Formula; Symmetry; Case; Theory; Remark; Result; experiment
SnWSe4; C2/m, #12; -; r2SCAN+rVV10; -; density of states N(E) averaged over approximately EF ± 0.2 eV 0.340 states/eV per atom; -
Au4CdHgBr8; Amm2, #38; using the Ag4CdHgBr8 cell parameters; GGA-PBEsol; -; "energy at which optical absorption first reaches 10 per micrometre 2.886 eV; spectral reflectance at 589 nm 20.04 %; n(589 nm) 2.612; Im(ñ) at 589 nm 0.138; n(193 nm) 1.780; Im(ñ) at 193 nm 1.241"; -
Ba2TeSe2; I4/mmm, #139; -; SG4; without LO-TO splitting; highest phonon wavenumber at q = 0 (without LO–TO splitting) 170 1/cm; -
BaP2O4H4; Ccce, #68; -; r2SCAN+D3(BJ); -; "lattice parameter a 6.257 Å; unit-cell parameter b 14.89 Å; c lattice constant 6.116 Å; density ρ 3.117 g/cm^3; average nearest-neighbour interatomic distance 1.567 Å; min. P–1NN distance 1.403 Å"; "a = 6.239, b = 15.584, c = 6.173 Å (296 K, diffraction, on the paper's own axes); BaP2O4H4 (phase not stated): density = 2.9 g/cm³ (powder)"
RbNdS2; R-3m, #166; [0001]–[11-20] shear strain: +4.5%; CHGNet 0.3.0 (machine-learned potential); -; "energy relative to the unstrained structure 2.277 meV per atom; τ 0.562 GPa"; -
C10H10CuN2S8; P-1, #2; -; rVV10; -; density of states N(E) averaged over approximately EF ± 0.4 eV 0.166 states/eV per atom; -
TaZn8; I4/mmm; -; r²SCAN; -; cell volume per atom 14.9 Å³/atom; -
BaMgF2; R-3m; -; DFT-LDA; -; cell volume per atom 22.1 Å³/atom; -